- ScTiIr₂ intermetallic in #65: mBEEF cell volume per atom 15 A^3/atom
- InGa₃PSb₃ in #156: PET-OMAD-S (machine-learned potential) cell volume per atom 28 A^3/atom
- Co2HfSi2 in I4/mmm, +2% biaxial strain in the (110) plane: DFT-r2SCAN cell volume per atom 13 A^3/atom
- BiSbTe₃ in #31: r²SCAN+D3(BJ) cell volume per atom 34 A^3/atom
- Ca₄TeSeF₄ in #65, ε_biax = +1% in the (001) plane: DFT-r2SCAN cell volume per atom 19 A^3/atom
- CoIrNi₂Cu₈ intermetallic in #139: r²SCAN+rVV10 cell volume per atom 11 A^3/atom
- RhPdZnGe in P4mm: DFT-PBEsol cell volume per atom 14 A^3/atom
- Au₈OF₆ in #148: DFT-r2SCAN cell volume per atom 16 A^3/atom
- CaAg2S2 in I41/amd: PET-OMAD-S (machine-learned potential) cell volume per atom 21 A^3/atom
- Y₆TeO₁₂ in #148: DFT-PBEsol cell volume per atom 13 A^3/atom
- TiInSi (titanium indium silicide) in #63: DFT-r2SCAN cell volume per atom 17 A^3/atom
- monoclinic BaBiO3 in C2/m, -2% biaxial strain in the (001) plane: DFT-PBEsol cell volume per atom 16 A^3/atom [experiment: unstrained BaBiO3 (C2/m): volume 16.42 Å³/atom (diffraction)]
- SnGe in P3m1: DFT-PBEsol cell volume per atom 29 A^3/atom
- YNi2GeP in I4mm: AM05 cell volume per atom 15 A^3/atom
- Mg₂CaBN₃ in #194, ε_biax = -0.5% in the (0001) plane: MACE-MPA-0 (machine-learned potential) cell volume per atom 14 A^3/atom
- β-Nb₂C: DFT-r2SCAN cell volume per atom 14 A^3/atom
- Al₃PAsSb in #8: DFT (LDA) cell volume per atom 24 A^3/atom
- HfNbZnC (hafnium niobium zinc carbide) in #164: r²SCAN+SOC cell volume per atom 15 A^3/atom
- Cd₅HgSe₃Te₃ in #156: Stillinger-Weber (force field) cell volume per atom 31 A^3/atom
- InAlSSe in #6: PET-MAD-S 1.6+D3(BJ) (machine-learned potential) cell volume per atom 25 A^3/atom
- Hg₂GeSnBi₄ in #82: DFT-PBEsol cell volume per atom 36 A^3/atom
- InGaBP₃ in #156, under uniaxial strain of -2% in the [0001] direction: r²SCAN+D3(BJ) cell volume per atom 19 A^3/atom
- CaRh2TlPb in I4mm, at 5 GPa: r²SCAN+rVV10+SOC cell volume per atom 21 A^3/atom
- alpha-Ti in #194, ε_biax = -2.4% in the (101̄0) plane: EAM (force field) cell volume per atom 17 A^3/atom [experiment: unstrained Ti (P63/mmc): volume 17.66 Å³/atom (diffraction)]